First-principles data

Q: What does DFT-LDA give for Au7Si (space group Fm-3m)?
A: The DOS near E_F (about ±0.2 eV) is 0.282 states/eV per atom.

Q: What does hybrid DFT (HSE06) give for Ga2Al2PAs3 (space group P3m1) (+1% uniaxial strain along [0001])?
A: The theoretical E_g^dir is 1.905 eV, the hole effective mass (harmonic mean over directions) is 0.231 m_e, the energy relative to the unstrained structure is 1.063 meV atom⁻¹ and the σ (uniaxial, tension positive) is 1.524 GPa.

Q: What does DFT (r2SCAN) give for Cs3MnCl5 (space group I4/mcm)?
A: The heat of formation is -2.11 eV atom⁻¹.

Task: estimate the DFT (r2SCAN) result for Cs2CaZn2S4 (space group C2/m) (on the lattice of Cs2CaCd2S4).
Answer: theoretical E_g^dir 2.876 eV

Task: estimate the r2SCAN+rVV10 result for CoTeCl (space group C2/m).
Answer: average distance from the Co site to its 6 nearest neighbors 2.437 angstrom

Task: estimate the DFT (PBEsol) result for FeCo2Pd (space group P3m1).
Answer: heat of formation 0.10 eV atom⁻¹

Q: What does DFT (PBEsol) give for YHf2N3 (space group I4/mmm)?
A: The atomic volume is 12.1 Å3/atom.

Q: What does MACE-MPA-0 (machine-learned potential) give for KLiHgAs (space group R3m)?
A: The heat of formation is -0.36 eV atom⁻¹.

Q: What does PBE0 give for Na2PdS2 (space group Cmc21)?
A: The theoretical energy band gap is 2.76 eV.

Q: What does LDA (VWN) give for Ni5InP (space group P4/mmm)?
A: The theoretical energy band gap is 0.00 eV.

Q: What does OFR2 give for ZrCo5 (space group F-43m)?
A: The DOS near E_F (about ±0.2 eV) is 1.245 states/eV per atom, the spin polarization near the Fermi level is -74.76 % and the highest spin magnetic moment among all atomic sites is 1.709 μB.

Q: What does hybrid DFT (HSE06) give for Cs4RbKBi2 (space group P-62m)?
A: The theoretical E_g^dir is 0.505 eV.

Q: What does DFT-LDA give for Ti3PtS8 (space group P-3m1) (on the lattice of Hf3PtS8)?
A: The theoretical energy band gap is 0.21 eV.

Task: estimate the DFT (PBEsol) result for Cd4GeSiO8 (space group P2/m).
Answer: hole effective mass (harmonic mean over directions) 2.196 m_e

Q: What does DFT (r2SCAN) give for Li3PSe4 (space group Pmn21) (-2.4% biaxial strain in the (010) plane) (remark: doubtful)?
A: The hole effective mass (harmonic mean over directions) is 1.392 m_e.

Task: estimate the SCAN+rVV10 result for MgHg2S3 (space group Cm) (Cm order).
Answer: heat of formation -0.68 eV atom⁻¹

Task: estimate the PET-MAD-S 1.6 (machine-learned potential) result for BaPd3Ge (space group I4mm).
Answer: Hill-averaged shear modulus G_H 23.48 GPa, modulus of elasticity (Hill average) 64.78 GPa, elastic tensor component C11 118.4 GPa, elastic tensor component C12 57.81 GPa, elastic tensor component C13 85.15 GPa and elastic tensor component C33 127.7 GPa

Task: estimate the HLE17 result for Zr2Cu3AgSn4 (space group C222).
Answer: theoretical energy band gap 0.00 eV

Q: What does DFT (PBEsol) give for FeIr2Co (space group Pmmn) (+2% biaxial strain in the (001) plane)?
A: The theoretical energy band gap is 0.00 eV.

In the lab, unstrained TaB2 (P6/mmm) shows a volume of 8.81 Å³/atom (diffraction).
Task: estimate the optB88-vdW result for AlB2-type TaB2 (space group P6/mmm) (+3.6% uniaxial strain along [11-20]).
Answer: atomic volume 9.5 Å3/atom

Task: estimate the SevenNet-l3i5 (machine-learned potential) result for Ti2TaSn (space group P42/mmc) (-1% biaxial strain in the (001) plane).
Answer: atomic volume 18.1 Å3/atom

Q: What does DFT (PBEsol) give for Mo6SnPb (space group Pm-3)?
A: The DOS near E_F (about ±0.2 eV) is 0.587 states/eV per atom.

Task: estimate the DFT (PBEsol) result for Hf5ZrC4N2 (space group C2/m).
Answer: heat of formation -1.38 eV atom⁻¹

Task: estimate the GFN1-xTB (tight binding) result for B4P3As (space group I-42m) (-2% uniaxial strain along [001]).
Answer: energy relative to the unstrained structure 3.882 meV atom⁻¹ and σ (uniaxial, tension positive) -5.049 GPa